Computed values

formula; symmetry; method; remark; theoretical band gap [eV]; experimental value
Zn2SiS4; I-4, No. 82; r²SCANh; -; 3.86; -
MnGa2Se4; I-4; hybrid DFT (HSE06); -; 2.70; band gap = 2.5 eV (single crystal, 298 K, optical absorption edge)
NiPt2; Pnma, No. 62; DFT (r2SCAN); -; 0.00; -
RbPrTe4; P4/nbm, No. 125; r²SCAN+rVV10; 4f levels left out; 0.47; -
CsY3Cu2Te6; C2/m, No. 12; hybrid DFT (HSE06); -; 1.07; -
ordered Ge0.125Si0.875; P-43m, No. 215; DFT (r2SCAN); -; 0.59; -
diamond cubic Si; Fd-3m; hybrid DFT (HSE06); -; 1.14; band gap = 1.12 eV (diamond structure)
CdGaON; Pca21, No. 29; hybrid DFT (HSE06); -; 1.67; -